Computed values

r²SCAN run on intermetallic MnAg₃Sn₄ (No. 164) finished: atomic volume = 22.6 Å3/atom
r²SCAN run on HfPtSi (Pnma) finished: atomic volume = 16.0 Å3/atom [observed: volume = 15.91 Å³/atom (diffraction)]
r²SCAN+rVV10 run on MgGa₂S₄ (magnesium gallium sulfide) (No. 62) finished: calculated density = 3.56 g/cc, decomposition energy (negative if stable) = 41 meV/atom, cohesive energy per atom = 3.92 eV per atom
r²SCAN run on KScSe₂ (potassium scandium selenide) (No. 194) finished: calculated density = 3.85 g/cc, cohesive energy per atom = 4.36 eV per atom